First-principles data

marcasite-type RuAs2 (at 2 GPa) was studied in PET-OMat-S+D3(BJ) (machine-learned potential), where its lattice thermal conductivity (κxx + κyy + κzz)/3 at room temperature equals 37.39 W/(m·K) and its isotropic average of the lattice thermal conductivity tensor at room temperature in the absence of isotopic disorder equals 39.70 W/(m·K). In experiments on RuAs2 (Pnnm) at ambient pressure, the thermal conductivity is 16 W/(m K) (polycrystal, 295 K, laser flash).

Within r2SCAN, In3W [Fm-3m] is found to have a D_calc of 10.43 g/cm^3, a mean nearest-neighbour (NN) spacing of 3.011 Å, a lattice constant a of 6.955 Å, an average distance between W and its 8 nearest neighbours of 3.011 Å and an average distance between In and its 8 nearest neighbours of 3.011 Å.

2H-SnS2 [P-3m1, No. 164] (-2.25% uniaxial strain along [1-100]) was studied in PBE+D3(BJ), where its calculated Eg^dir equals 1.849 eV. Experimentally, unstrained SnS2 (CdI2 type (C6), P-3m1) has a smallest direct gap of 2.88 eV (direct transition, optical absorption).

Within PBEsol, rock-salt ScAs (at 5 GPa) is found to have a Poisson's ratio (Voigt–Reuss–Hill average) of 0.261, a polycrystalline P-wave velocity of 6.129 km s⁻¹, an aggregate shear-wave velocity VS of 3.484 km s⁻¹ and a Debye temperature ΘD from the average sound velocity of 432.8 K.

PbHgF4 [P4/mmm, No. 123] was studied in PBEsol, where its average volume per atom equals 16 Å3/atom.

cubic Li3Sb was studied in rev-vdW-DF2, where its average volume per atom equals 18 Å3/atom. In the lab, it shows a volume of 17.64 Å³/atom (diffraction).

Be [P63/mmc, No. 194] was studied in PBE, where its ρ0 × λ (∥ c) equals 25.22 10⁻¹⁶ Ω m².

Within PET-OMat-S (machine-learned potential), PbSb2O6 [P-31m, No. 162] is found to have a lattice thermal conductivity (κxx + κyy + κzz)/3 at room temperature of 4.652 W/(m·K), a lattice thermal conductivity perpendicular to the c axis at room temperature of 5.947 W/(m·K), a phonon thermal conductivity along the c-axis at room temperature of 2.063 W/(m·K) and an isotropic average of the lattice thermal conductivity tensor at room temperature in the absence of isotopic disorder of 4.676 W/(m·K).

Within LAK, Nb [Im-3m] is found to have an average volume per atom of 19 Å3/atom. In experiments on it, the volume is 17.98 Å³/atom (diffraction).

Within PBEsol, clausthalite (PbSe) (remark: without LO-TO splitting) is found to have a highest optical phonon frequency at Γ of 51 cm^-1. When PbSe (Fm-3m) is measured, the zone-centre TO phonon is 44 cm⁻¹ (300 K).

Within LDA, w-AlN is found to have a hole eff. mass (directional harmonic avg.) of 0.674 m0.

2H-SiC was studied in PBE, where its average volume per atom equals 11 Å3/atom. When SiC (P63mc) is measured, the volume is 10.34 Å³/atom (diffraction).

Within PBEsol, RbAuTe [P63/mmc] (remark: doubtful) is found to have a Grüneisen constant γ at room temperature of 1.505.

Within HSE06@PBE, YPtSb [F-43m] is found to have a calculated Eg^dir of 0.939 eV. Experiment gives YPtSb (F-43m) a band gap of 0.16 eV (high-temperature resistivity).

fluorite CdF2 [Fm-3m] (-1.6% biaxial strain in the (001) plane) was studied in PET-OMat-S (machine-learned potential), where its energy difference ΔE with respect to the unstrained lattice equals 3.717 meV per atom and its direction-averaged in-plane stress σip (positive for tension) equals -2.800 GPa.

zinc-blende AlAs [F-43m, No. 216] (-1% uniaxial strain along [111]) was studied in PET-OMat-S (machine-learned potential), where its energy difference ΔE with respect to the unstrained lattice equals 0.887 meV per atom and its stress along the uniaxial loading direction (positive for tension) equals -1.218 GPa.